| formula | space group | system | observed | theory | remark | average volume per atom [Å³ per atom] |
|---|---|---|---|---|---|---|
| CsNaGeAs2 | Ima2, No. 46 | - | - | LDA | - | 32 |
| MgZnO2 | P3m1, No. 156 | (0001) biaxial strain, ε = -1% | - | rigid-ion Morse (force field) | - | 12 |
| InGa3O6 | Cm | +3.6% biaxial strain in the (100) plane | - | PBE | - | 12 |
| rock-salt GaAs | - | - | GaAs (F-43m): volume = 22.59 Å³/atom (diffraction) | PBE | - | 20 |
| rutile-type IrO2 | - | +1% uniaxial deformation along [001] | unstrained IrO2 (P42/mnm): volume = 10.68 Å³/atom (diffraction) | PET-OMAD-S (machine-learned potential) | - | 11 |
| V2WTiO8 | Pm | - | - | revTPSS | - | 11 |
| Ag2AuCl3 | P-3m1, No. 164 | - | - | PBEsol | - | 20 |
| HfZr2TaSe8 | C2/m, No. 12 | - | - | r²SCAN+D3(BJ) | - | 24 |
| TaWC2 | P3m1, No. 156 | - | - | r2SCAN | - | 13 |
| Ta2O5 | C2/m, No. 12 | - | Ta2O5 (Pmmm): volume = 12.73 Å³/atom (diffraction) | LDA | - | 13 |
| WMoN | R3m, No. 160 | under 1.5 GPa pressure | - | AM05 | - | 12 |
| cubic BAs | - | - | volume = 13.63 Å³/atom (diffraction) | WC | - | 14 |
| ZnS | P6_3mc, No. 186 | -0.75% uniaxial deformation along [0001] | unstrained ZnS (16-layer polytype, P63mc): volume = 19.78 Å³/atom (diffraction) | Stillinger-Weber (force field) | - | 20 |
| BaSrZrTiO6 | Pmmm, No. 47 | - | - | SevenNet-0 (machine-learned potential) | - | 14 |
| NaFeSn2O6 | C2/c, No. 15 | (001) biaxial strain, ε = -0.8% | - | PBEsol | not the ground state | 14 |
| cubic SnTiO3 | Pm-3m | - | - | PBE | - | 12 |
| CuSbOSe | R3m, No. 160 | - | - | PBE+D4 | - | 19 |
| Nb | - | - | volume = 17.98 Å³/atom (diffraction) | LDA | - | 17 |
| ZrGeO4 | I-4m2, No. 119 | under 6 GPa pressure | ZrGeO4 (I41/a) at ambient pressure: volume = 10.41 Å³/atom (diffraction) | AM05 | - | 12 |
| Ga3AlAs4 | Cm, No. 8 | +1.5% uniaxial deformation along [001] | - | PET-OMat-S (machine-learned potential) | - | 24 |
| GaN | - | (0001) biaxial strain, ε = +1% | unstrained GaN (P63mc): volume = 11.52 Å³/atom (diffraction) | GFN1-xTB (tight binding) | - | 13 |
| bcc Fe | - | (111) biaxial strain, ε = +4.5% | unstrained Fe (Im-3m): volume = 11.77 Å³/atom (300 K, diffraction) | LDA | - | 11 |
| TiSiC2 | P-4m2, No. 115 | - | - | LDA | - | 11 |
| BaSrHf2O6 | P4/mmm, No. 123 | (001) biaxial strain, ε = +3% | - | r2SCAN | - | 15 |
| W3Ag2 | Fmmm, No. 69 | - | - | EAM (force field) | - | 17 |
| Mn2CoNi | P2/m, No. 10 | - | - | PBE | not the ground state | 11 |
| Er3NiAl6 | Cmcm, No. 63 | - | - | PBE | - | 20 |
| Cs2SnI6 | Fm-3m, No. 225 | - | volume = 43.67 Å³/atom (293 K, diffraction) | PBE+D3(BJ) | - | 44 |
| Ni2GaAs | Pmn2_1, No. 31 | +1% uniaxial deformation along [010] | - | PBE | - | 14 |
| NbPtTe4 | P2/m, No. 10 | - | - | PBE+D3(BJ) | - | 26 |
| Cd5HgSTe5 | Cm, No. 8 | - | - | PBE | - | 35 |
| ferroelectric LiNbO3 | R3c | started as R3c | volume = 10.62 Å³/atom (diffraction) | r2SCAN | - | 11 |